Within DFT (r2SCAN), AgTeS2 (space group Pmn21, No. 31) (+2% biaxial strain in the (010) plane) is found to have an average volume per atom of 25.7 A^3/atom.

Al4P3Bi (space group I-42m, No. 121) was studied in SOGGA11, where its computed lowest direct band-gap energy E_dir equals 0.577 eV.

tetragonal LaVO4 (space group I41/amd) (+2% uniaxial strain along [100], other dimensions held) was studied in TPSS, where its electron effective mass equals 1.26 m0.

sodium dimolybdate (Na2Mo2O7) (space group P-1, No. 2) was studied in DFT (PBEsol), where its Debye temperature from elastic constants equals 229.9 K.

Within hybrid DFT (HSE06), Mg2CdZnS4 (space group Cm, No. 8) (at 6 GPa) is found to have a computed lowest direct band-gap energy E_dir of 3.532 eV.

Within DFT (PBEsol), BaZrPbO5 (space group C2/c, No. 15) is found to have an average volume per atom of 16.5 A^3/atom.

CdMnS2 (space group Cm, No. 8) was studied in DFT (r2SCAN), where its mean S-site bond distance (CN = 4) equals 2.483 Å.

TiWMn (space group I4mm, No. 107) (-1% biaxial strain in the (110) plane) was studied in DFT (PBEsol), where its average volume per atom equals 13.6 A^3/atom.

Within hybrid DFT (HSE06), BaPb3S4 (space group Cmmm) is found to have a computed energy gap of 1.42 eV.

Within RPA@r2SCAN, PtAuSb2 (space group P-3m1, No. 164) is found to have a formation energy of -0.22 eV per atom.

CdMgSSe (space group Pmm2, No. 25) was studied in SevenNet-l3i5 (machine-learned potential), where its formation energy equals -0.99 eV per atom.

AuZn2Ag (space group P4/mmm) was studied in TM, where its formation energy equals -0.14 eV per atom.

Within r2SCAN+D3(BJ), VPd6In (space group P4/mmm) (at 10 GPa) is found to have a density of states N(E) averaged over approximately EF ± 0.2 eV of 0.567 states/eV per atom, a spin polarization near the Fermi level of 41.57 % and a maximum site-projected spin moment of 1.307 μB.

Within r2SCAN-L, ScZr5Co6 (space group Immm) (no spin) is found to have a computed energy gap of 0.00 eV.

Within LAK, KSrP (space group P4/nmm, No. 129) is found to have a formation energy of -0.84 eV per atom.

Within DFT (PBEsol), YScCu2O4 (space group P-3m1, No. 164) is found to have a polycrystalline shear modulus in the Voigt-Reuss-Hill approximation of 37.96 GPa, a Hill Young's modulus EH of 104.2 GPa, an elastic constant C11 of 193.7 GPa, an elastic constant C12 of 72.62 GPa and an elastic constant C13 of 102.5 GPa.

Ta4Ru2NiPdSn4 (space group I-4, No. 82) was studied in DFT (r2SCAN), where its computed energy gap equals 0.60 eV.

arsenic triselenide (As2Se3) (space group C2/m, No. 12) (+1% uniaxial strain along [010]) was studied in r2SCAN+D3(BJ), where its average volume per atom equals 24.0 A^3/atom. In the lab, unstrained As2Se3 (C2/m) shows a volume of 23.13 Å³/atom (diffraction).

ordered Sn0.5Si0.5As (space group I-42d, No. 122) was studied in PET-MAD-S 1.6 (machine-learned potential), where its formation energy equals 0.12 eV per atom.

Within DFT (PBEsol), Ti3V3MoNi (space group R-3, No. 148) is found to have a computed energy gap of 0.00 eV.

Ag3VSSe3 (space group R3m) was studied in HSE12s (remark: doubtful), where its electron effective mass equals 4.85 m0.

C5FeS5 (space group C2/c, No. 15) (at 6 GPa) was studied in hybrid DFT (HSE06), where its computed lowest direct band-gap energy E_dir equals 2.180 eV.

Within DFT (LDA), α-germanium selenide (space group Pnma, No. 62) (-1.5% uniaxial strain along [010]) is found to have a computed energy gap of 0.66 eV. Measurements on unstrained GeSe (Pnma) find a band gap of 1.0 eV (single crystal, optical absorption).

Within BLYP, Lu2O (space group P-3m1, No. 164) (remark: without LO-TO splitting) is found to have a highest optical phonon frequency at Γ of 277 cm-1.

Within DFT (PBEsol), Ba2Lu2S5 (space group Ima2) is found to have an average volume per atom of 28.4 A^3/atom.

Within DFT (r2SCAN), CaCuAuSn2 (space group P1, No. 1) is found to have a computed energy gap of 0.00 eV.

Within r2SCAN+rVV10, IrNi3Ge2Si2 (space group Pm, No. 6) is found to have a density of states N(E) averaged over approximately EF ± 0.2 eV of 0.269 states/eV per atom.

Within TM, Zr2VCo2Cu (space group P21/m, No. 11) (remark: doubtful: it includes the strain energy of another functional's geometry) is found to have a total energy with respect to the C2/m-ordered phase of -11.59 meV atom⁻¹.

lanthanum zirconate (La2Zr2O7) (space group C2/m, No. 12) (-3% biaxial strain in the (001) plane) was studied in DFT (r2SCAN), where its electron effective mass equals 0.55 m0.

zinc telluride (ZnTe) (space group F-43m, No. 216) was studied in DFT (LDA), where its directionally averaged hole effective mass (harmonic mean) equals 0.181 m0, its polycrystalline shear modulus in the Voigt-Reuss-Hill approximation equals 25.96 GPa, its Hill Young's modulus EH equals 67.43 GPa, its elastic constant C11 equals 78.32 GPa and its elastic constant C12 equals 44.66 GPa. Experimentally, it has a hole mass of 0.6 m_e (zincblende), a shear modulus of 23.5 GPa, a Young's modulus of 64 GPa (zincblende, isotropic polycrystal average), a C11 of 71.3 GPa (300 K) and a C12 of 40.8 GPa (zincblende, 298 K).

Within optB86b-vdW, SrPd2Pb2 (space group P4/nmm) (on the lattice of SrPd2Sn2) is found to have a density of states N(E) averaged over approximately EF ± 0.2 eV of 0.524 states/eV per atom.

V4ZnC2As (space group P-6m2, No. 187) (-0.75% uniaxial strain along [11-20]) was studied in r2SCAN+D3(BJ)-ATM, where its density of states N(E) averaged over approximately EF ± 0.2 eV equals 0.505 states/eV per atom, its strain energy per atom equals 0.566 meV atom⁻¹ and its uniaxial stress σ (positive in tension) equals -2.195 GPa.